First-principles data

At the HSE06@PBE level, a neutral S vacancy (VS) (site 2 of 3) in a sheet of ordered Sn0.75Si0.25S2 (simulation box of 24 atoms) (remark: doubtful) shows a VBM depth below vacuum of 6.1 eV.
According to HSE06@PBE, a sheet of In2SeS in R3m (2 layers) (remark: doubtful) has a VBM depth below vacuum of 6.5 eV.
At the PBE+D3(BJ) level, a (10-10)-oriented surface of zincite (zinc oxide) (8.5-Å-thick slab) shows a VBM depth below vacuum of 5.8 eV. When it is measured, the ionisation energy is 8 eV ((10-10) face).
At the DFT-LDA level, a (0001)-oriented surface of ilmenite-type lithium niobate in R-3, #148 (4.7-Å-thick slab) shows a VBM depth below vacuum of 7.0 eV.
According to r2SCAN+D4, a two-dimensional structure of rhombohedral cadmium chloride in R-3m, #166 (2 layers thick) has a VBM depth below vacuum of 8.4 eV.
According to GGA-PBE, the (0001) surface of α-quartz SiO2 in P3221 (5.5 Å film) has a VBM depth below vacuum of 8.3 eV. In experiments on SiO2 (amorphous), the ionisation energy is 9.4 eV.
According to PBE0@PBE, a two-dimensional structure of AsSbCl3I3 (remark: doubtful) has a VBM depth below vacuum of 7.9 eV.
At the HSE06@PBE level, a (10-10)-oriented surface of wurtzite cadmium telluride in P6_3mc, #186 (12.1-Å-thick slab) shows a VBM depth below vacuum of 5.7 eV. In experiments on CdTe (F-43m), the ionisation energy is 5.8 eV.